Simulation summary

| compound | symmetry | functional | result | measured |
|---|---|---|---|---|
| Ba$_4$Ga$_5$LiSe$_{12}$ | P$\bar{4}$2$_1$c | HSEsol | calculated lowest direct bandgap 2.90 eV | - |
| S$_{11}$Ta$_2$Tl$_4$ | P$\bar{1}$ | PBEsol | cell parameter a 7.673 Å; b lattice parameter 8.829 Å; unit cell dimension c 13.176 Å; unit-cell parameter α 73.12 °; β 88.88 °; unit-cell parameter γ 85.90 ° | - |
| B2 ScAl | Pm-3m | r2SCAN | cell parameter a 3.369 Å | a = 3.45 Å (CsCl type, 298 K) |
| bismuth thiophosphate (BiPS$_4$) | Ibca | HSE06+D3 | mean atomic volume 23 Å³/atom | volume = 24.13 Å³/atom (diffraction) |
| filled skutterudite Fe$_4$LaSb$_{12}$ | - | vdW-DF2 | cell parameter a 9.547 Å | a = 9.139 Å (filled skutterudite) |
| chalcopyrite zinc silicon phosphide | - | LAK | bulk modulus B$_0$ 93 GPa | bulk modulus = 97.5 GPa (powder) |
| barium manganese fluoride (BaMnF$_4$) | Cmc2$_1$ | rVV10 | heat of formation -3.3 eV atom⁻¹ | - |
| CsCl-type thallium bromide | - | revPBE | longitudinal sound speed c$_l$ 1.78 km/s; shear-wave speed 0.846 km/s; Debye temperature 79.7 K | longitudinal speed of sound = 2.13 km/s (298 K), transverse speed of sound = 1.096 km/s (CsCl type, single crystal, 298 K, Hill average of single-crystal constants, ultrasonic pulse), Debye temperature = 115 K (from elastic constants) |